DFT results

GaI3O9 (No. 173), at the lattice parameters of AlI3O9; DFT-r2SCAN (remark: without LO-TO splitting); highest Γ-point phonon frequency: 831 cm^-1
Ni3Sn3Bi (No. 8); SevenNet-0 (machine-learned potential); ΔEf: -0.2 eV/atom
Sc2GeTiO7 (No. 8), at the lattice parameters of Sc2GeSiO7; DFT-r2SCAN; nearest-neighbor distance averaged over all atoms: 1.809 Å; Ti-site bond length averaged over the 4 nearest neighbours: 1.807 Å
CaMn2Se4 (Fd-3m); DFT-PBE; ΔEf: -0.7 eV/atom
ZrPtSi (No. 216); DFT-PBE; density: 9.063 g/cm3; nearest-neighbor distance averaged over all atoms: 2.655 Å; lattice parameter along the a axis: 6.131 Å; Zr-site bond length averaged over the 4 nearest neighbours: 2.655 Å
Ni6BSi2 (P-62m), +1.6% biaxial strain in the (10-10) plane, other dimensions held; DFT-PBEsol; nearest-neighbor distance averaged over all atoms: 2.230 Å; distance from silicon to the closest atom in its first coordination shell: 2.348 Å; maximum distance from Si to its first-shell neighbors: 2.386 Å
Sr2ZrRuO6 (No. 87); DFT-PBE; volume: 13 Å^3/atom
KFeHf2F11 (No. 8); PBE+U; magnetic moment: 0.3 μB/atom
VTiCN (No. 160), uniaxial strain ε = -2% along [1-100]; DFT-PBEsol; calculated VBM–CBM gap: 0.0 eV
FePtNi2 (No. 164); DFT-PBE; magnetic moment: 1.1 μB/atom
delta′-Ti2N (I41/amd); DFT-PBE; mean density of states in a window of roughly ±0.2 eV centred on EF: 0.421 states/eV per atom
TiTa2MoAl8 (No. 44); DFT-PBE; mean density of states in a window of roughly ±0.4 eV centred on EF: 0.514 states/eV per atom
VRh3O6 (Cmmm); PBE+U; ΔEf: -1.4 eV/atom
Cs2CdSe2O6 (No. 166), (10-10) in-plane biaxial strain of -0.75%; DFT (LDA); electron effective mass m*: 0.62 m_e
InBr (Cmcm); HSE06@PBE; calculated VBM–CBM gap: 1.5 eV [experiment: band gap = 2.13 eV (single crystal, 2 K, wavelength-modulated absorption)]
GeC (No. 166); PET-OMat-S (machine-learned potential); C44: 104.5 GPa